{"compound": "rhombohedral Al4As3Sb", "space_group": "R3m", "system": "at 4 GPa", "method": "PBEsol", "calculated band gap [eV]": 0.5}
{"compound": "tetragonal Mg2SnSiN4", "space_group": "I-4", "system": "+3% biaxial strain in the (001) plane", "method": "GLLB-SC", "calculated band gap [eV]": 3.8}
{"compound": "rhombohedral Sb2SeTe2", "space_group": "R3m", "system": "+1% uniaxial strain along [11-20]", "measured": "unstrained Sb2SeTe2 (alloy, R-3m): band gap = 0.42 eV (98 K, FTIR)", "method": "r2SCAN+rVV10", "remark": "doubtful: the k-points may have missed a band edge, or a crossing of bands", "calculated band gap [eV]": 0.5}
{"compound": "tetragonal Li2TaNbO6", "space_group": "P4/m", "system": "at 8 GPa", "method": "HSE06@PBE", "calculated band gap [eV]": 4.0}
{"compound": "hexagonal Ba3Ge", "space_group": "P6_3/mcm", "method": "PBE+D3(BJ)", "calculated band gap [eV]": 0.0}
{"compound": "WSSe", "system": "two-dimensional structure", "method": "PBE", "calculated band gap [eV]": 1.7}
{"compound": "orthorhombic Cs2PbTe3", "space_group": "Cmcm", "method": "r2SCAN", "calculated band gap [eV]": 0.0}
{"compound": "monoclinic Hf2ZrTiSi4", "space_group": "Pm", "system": "+4.5% biaxial strain in the (001) plane, other dimensions held", "method": "LDA", "calculated band gap [eV]": 0.0}
{"compound": "trigonal SiH", "space_group": "P-3m1", "system": "-2% biaxial strain in the (0001) plane", "method": "HSE06@PBE", "calculated band gap [eV]": 2.7}
{"compound": "orthorhombic HfNb2TiO8", "space_group": "Cmm2", "method": "LDA", "calculated band gap [eV]": 0.0}
{"compound": "hexagonal WMoS2Se2", "space_group": "P-6m2", "system": "-3% biaxial strain in the (0001) plane", "measured": "WMoS2Se2 (alloy, P63/mmc): optical gap = 1.74 eV (nanostructure, UV-Vis absorbance)", "method": "r2SCAN", "calculated band gap [eV]": 0.9}
{"compound": "baddeleyite-type TiO2", "space_group": "P2_1/c", "measured": "TiO2 (anatase, I41/amd): band gap = 3.3 eV (298 K, stated as direct)", "method": "HSE06", "calculated band gap [eV]": 3.8}
{"compound": "AgNiCu2", "space_group": "Cm", "method": "r2SCAN", "calculated band gap [eV]": 0.0}
{"compound": "Mo2S3Se", "system": "two-dimensional structure", "method": "HSEsol", "calculated band gap [eV]": 2.2}
{"compound": "WRe3S3Se5", "space_group": "Pm", "method": "PBE+D3(BJ)", "calculated band gap [eV]": 0.0}
{"compound": "tetragonal Ga5P3As2", "space_group": "I-4m2", "measured": "GaAs0.4P0.6 (alloy, F-43m): band gap = 2.1 eV (300 K)", "method": "PBE", "calculated band gap [eV]": 0.9}